Simulation summary

Calculations on Cd2NF (space group I41/amd) with r2SCAN+rVV10 yield a formation energy of -0.7 eV per atom.

Calculations on LuCuO2 (space group P63/mmc) with DD-RSH-CAM with spin-orbit coupling yield a theoretical excess of the least direct gap over the band gap by DD-RSH-CAM of 0.39 eV.

With DFT-r2SCAN, we obtain for rhombohedral In2Zr3N2 (space group R-3m) (no spin) a volume of 17 Å³ per atom.

Calculations on rhombohedral magnesium carbonate (MgCO3) (space group R32) with r2SCAN+rVV10 yield a formation energy of -2.2 eV per atom. In experiments on MgCO3 (R-3c), the formation enthalpy is -1095.8 kJ/mol, or -2.2714 eV/atom (298 K).

Calculations on tetragonal InPd6Zr3 (space group P4/mmm) with DFT-r2SCAN yield a density of 9.71 g/cm³, a cohesive energy of 5.15 eV/atom and a states at Fermi level of 0.685 per eV per atom.

With r2SCANh, we obtain for cubic GaCuZr (space group F-43m) a theoretical band gap of 0.2 eV.

With DFT-HSE06, we obtain for monoclinic Sn2Zn2MgRb2S8 (space group C2) a theoretical least direct gap of 2.64 eV and a theoretical band gap with spin-orbit coupling of 2.57 eV.

Calculations on triclinic Al6CrMo2VSi2 (space group P1) with DFT-r2SCAN yield a mean energy of a set of vacancies of 2.09 eV.

Calculations on SrSO4 (space group P21/c) with DFT-HSE06 yield a volume of 13 Å³ per atom. Experimentally, SrSO4 (Pnma) has a volume of 12.79 Å³/atom (diffraction).

Calculations on KGaAs4 (space group Pnma) with DFT-r2SCAN yield a formation energy of -0.4 eV per atom.

With DFT-r2SCAN, we obtain for Hf3NbSi4As4 (space group C2/m) a magnetic moment of 0.0 μB per atom.

With DFT-r2SCAN, we obtain for cubic perovskite strontium metasilicate a density of 5.55 g/cm³, an energy above competing phases of 278 meV/atom and a cohesive energy of 5.99 eV/atom. Experimentally, SrSiO3 (hexagonal SrSiO3) has a density of 3.65 g/cm³ (single crystal).

Calculations on a trigonal Ra2P2S6(11-21) slab (space group P31m) with r2SCAN+rVV10 yield a surface energy of 0.4 J/m².

Calculations on Y2Ga2Sb (space group R-3m) with DFT-r2SCAN yield a density of 5.98 g/cm³, an energy above competing phases of 47 meV/atom, a cohesive energy of 4.27 eV/atom and a states at Fermi level of 0.35 per eV per atom.

Calculations on an orthorhombic Sc3SiS2(001) slab (space group Immm) with DFT-r2SCAN yield an adsorption energy of whole NH3 in r2SCAN of -0.95 eV.

Calculations on rhombohedral CrBaF6 (space group R-3m) with DFT-HSE06 yield a volume of 14 Å³ per atom. In the lab, it shows a volume of 13.83 Å³/atom (diffraction).

Calculations on MgHgGeTe4 (space group I-4) with DFT-HSE06 yield a theoretical least direct gap of 1.39 eV.

With r2SCAN+rVV10, we obtain for interstitial He in Nb3SeS3 (space group P21/m) a binding energy of one added He atom of 0.01 eV, a volume that one added He atom takes up of 1.2 Å³ and a change of the cell's net moment with one He atom added of 0.00 μB.

Calculations on monoclinic titania (TiO2) (space group C2/m) with DFT-r2SCAN yield a volume of 12 Å³ per atom. Experimentally, TiO2 (P42/mnm) has a volume of 10.38 Å³/atom (diffraction).

With derived from HSE06, and from the study of a defect (r2SCAN, against HSE06's band edges, with one trapped carrier's self-interaction removed), we obtain for substitutional lithium on the zinc site (Li_{Zn}) in tetragonal Zn4MgTeO8 (space group P4_32_12) a distance of the dopant's acceptor level from the nearer band edge of 1.08 eV.

Calculations on cubic Zr3Gd2Pb3O12 (space group Im-3m) with DFT-r2SCAN yield a theoretical least direct gap of 2.22 eV.

Calculations on HfNb5Ge6Sb5Te (space group P4mm) with DFT-r2SCAN yield a theoretical band gap of 0.0 eV.

Calculations on tetragonal SrBa3KSiS4 (space group I-4) with DFT-r2SCAN yield a magnetic moment of 0.0 μB per atom.

With r2SCAN+rVV10, we obtain for a Ruddlesden–Popper SnCs2I2Cl2(110) slab (space group I4/mmm) a surface energy of 0.1 J/m².